First-principles data

## tetragonal SrCu2SiS4 [I-42m], Bi_Si defect, 1/4 substitution
LDA results
calculated max. energy gap near EF: 1.015 eV
calculated energy separation between the highest filled and lowest empty states: 0.000 eV
experiment: undoped SrCu2SiS4 (trigonal): band gap = 3.4 eV

## rhombohedral bismuth tungsten oxide (Bi6WO12) [R-3], S_O defect (next to 1 W), 1/24 substitution
HSE06 results
calculated max. energy gap near EF: 3.151 eV
calculated energy separation between the highest filled and lowest empty states: 3.151 eV

## monoclinic Na2ScSbSe4 [P2/m], Ge_Sb defect, 1/4 substitution
TASK results
calculated max. energy gap near EF: 1.819 eV
calculated energy separation between the highest filled and lowest empty states: 0.000 eV

## monoclinic tin dichloride [C2/m]
PBE0-1/3 results
calculated max. energy gap near EF: 4.184 eV
calculated energy separation between the highest filled and lowest empty states: 4.184 eV
experiment: SnCl2 (Pnma): band gap = 3.9 eV (300 K, diffuse reflectance)